Computed values

Formula & Space group & Case & Functional & Remark & Result & lab value \\
\hline
hafnium zirconium titanium oxide (HfZrTi$_2$O$_8$) & C222 & -1% [010] uniaxial strain & PET-OMat-S (machine-learned potential) & - & volume 13.0 Å³ per atom & - \\
tetragonal bismuth chloride oxide & P4/nmm & at 6 GPa & PBE+D3(BJ) & - & volume 17.2 Å³ per atom & BiOCl (P4/nmm) at ambient pressure: volume 18.52 Å³/atom (diffraction) \\
magnesia (MgO) & P4$_2$/mnm & - & PET-OMat-S (machine-learned potential) & - & volume 12.8 Å³ per atom & MgO (Fm-3m): volume 9.31 Å³/atom (296 K, diffraction) \\
B1 F4 In1 S1 & F$\bar{4}$3m & - & DFT-PBE & - & formation energy from the elements -1.88 eV/atom & - \\
Al2 S1 Se1 & P$\bar{6}$m2 & +1.5% equibiaxial strain in (0001) & PBEsol+D3(BJ) & - & electron band mass 0.67 m_e & - \\
Ti2GeO6 & C2 & - & DFT-PBE & - & volume 18.2 Å³ per atom & - \\
Ni2Cu3Al3 & P4mm & at 10 GPa & PET-OMat-S (machine-learned potential) & - & volume 11.8 Å³ per atom & - \\
nickel(II) bromide (NiBr$_2$) & R$\bar{3}$m & - & vdW-DF-C09 & - & highest spin moment of any atom 1.356 Bohr magnetons & ordered moment 2 μB (for Ni) \\
magnesium zinc tin oxide (MgZnSn$_2$O$_6$) & R3 & +1% equibiaxial strain in (0001) & rigid-ion Morse (force field) & - & volume 11.5 Å³ per atom & - \\
Zr3NbC4 & R-3m & +2% biaxial strain in the (0001) plane, other dimensions held & revTPSS & - & N(E) within ~0.2 eV of E$_F$ 0.276 states/eV per atom & - \\
Mg4CdO5 & Immm & at 8 GPa & DFT-PBEsol & - & lowest q = 0 optical phonon frequency ν$_{opt}$ (minus sign if imaginary) 109.3 cm-1 & - \\
elpasolite (dipotassium sodium hexafluoroaluminate) & - & -1% equibiaxial strain in (111) & DFT-PBE & - & electron band mass 0.54 m_e & - \\
cubic perovskite LAO & - & - & DFT-r2SCAN & - & calculated smallest direct gap 4.140 eV & LaAlO3 (R-3c): band gap 5.6 eV (single crystal, optical measurement) \\
ZnHfO3 & R3c & - & PW91 & doubtful: it includes the strain energy of another functional's geometry & formation energy from the elements -2.63 eV/atom & - \\
Nb1 Pt3 S1 Se7 & Pm & - & PBE+D3(BJ) & - & volume 20.4 Å³ per atom & - \\
Hf1 O6 Si1 V1 & P3m1 & at 10 GPa & DFT (LDA) & - & N(E) within ~0.2 eV of E$_F$ 0.545 states/eV per atom; near-E$_F$ spin polarization 100 %; highest spin moment of any atom 0.989 Bohr magnetons & - \\
tantalum phosphide (TaP) & P$\bar{6}$m2 & - & DFT-r2SCAN & - & N(E) within ~0.2 eV of E$_F$ 0.140 states/eV per atom & - \\
zirconium tungsten carbide (ZrWC$_2$) & P$\bar{6}$m2 & -1.2% equibiaxial strain in (0001) & DFT-PBEsol & - & lattice strain perpendicular to the (0001) planes 0.463 % & - \\
potassium sodium chromium oxide (KNa$_4$CrO$_4$) & Pmn2$_1$ & - & DFT-r2SCAN & - & magnetic moment per atom 0.30 μB per atom & - \\
HgMgSe2 & P3m1 & - & DFT-PBE & - & formation energy from the elements -0.80 eV/atom & - \\
Ge1 Hf1 O8 Si2 & Imm2 & - & vdW-DF-cx & - & electron band mass 0.39 m_e & - \\
Zr$_6$CoAl$_2$ intermetallic & P$\bar{6}$2m & +4.5% [11$\bar{2}$0] uniaxial strain & PET-OMat-S (machine-learned potential) & - & volume 20.6 Å³ per atom & - \\
Pd$_2$AuIn intermetallic & Fm$\bar{3}$m & - & DFT-PBE & doubtful: it includes the strain energy of another functional's geometry & formation energy from the elements -0.34 eV/atom & - \\
sinoite (disilicon dinitride oxide) & - & uniaxial [100] strain of +2%, laterally clamped & PET-MAD-S 1.6 (machine-learned potential) & - & elastic strain energy 4.601 meV per atom; axial stress under uniaxial loading (tensile positive) 6.287 GPa & - \\